DFT results

PBEsol gives Cs$_{2}$Rb$_{3}$KAt$_{6}$ in Cm an electron band mass of 0.27 m_0.
optB88-vdW gives NbVIr$_{2}$ in P4/mmm a volume per atom of 15.0 Å^3/atom.
MACE-MPA-0 (machine-learned potential) gives Y$_{2}$Ir$_{2}$Cu in Immm (-4.5% uniaxial strain along [010]) a volume per atom of 19.8 Å^3/atom.
rev-vdW-DF2 gives MoN$_{2}$ in Fd-3m a calculated smallest valence-to-conduction band gap at the same k-point of 0.169 eV.
HSE06 predicts that SrAuIn$_{2}$Ge in I4mm (+0.5% uniaxial strain along [110]) has a softest optical mode frequency at q = 0 (negative if unstable) of 56.30 cm⁻¹.
PBEsol predicts that LuAl2N3 in Imm2 has an electron band mass of 0.46 m_0.
HSE06 gives MgCdZn$_{2}$Se$_{4}$ in P3m1 a calculated smallest valence-to-conduction band gap at the same k-point of 2.048 eV.
r2SCAN gives NiSi in Pmmn a crystal density of 6.426 g/cm3, an average distance from each atom to its closest neighbor of 2.351 angstrom, a unit-cell parameter a of 2.669 angstrom, a b-axis lattice constant of 4.248 angstrom, a lattice parameter c of 3.956 angstrom and a ⟨d$_{NN}$⟩ (Si site, 12-fold coordination) of 2.523 angstrom. In experiments on it, a = 3.027 Å (powder XRD, on the paper's own axes). In experiments on NiSi (B31 (MnP type), Pnma), the density is 5.86 g/cm³.
HSE06 gives SrZnSn3 in I4mm (remark: doubtful: it includes the strain energy of another functional's geometry) a heat of formation of -0.27 eV/atom.
PBEsol predicts that LaPdGe$_{2}$Si in I4mm has a heat of formation of -0.77 eV/atom.
OFR2 gives BaScZn in P4/mmm a density of states within about 0.2 eV of the Fermi energy of 1.402 states/eV per atom.
LDA predicts that Mo$_{2}$PtNi in Pmmm has a density of states within about 0.2 eV of the Fermi energy of 0.846 states/eV per atom and an average electron speed at the Fermi level of 3.619 10⁵ m/s.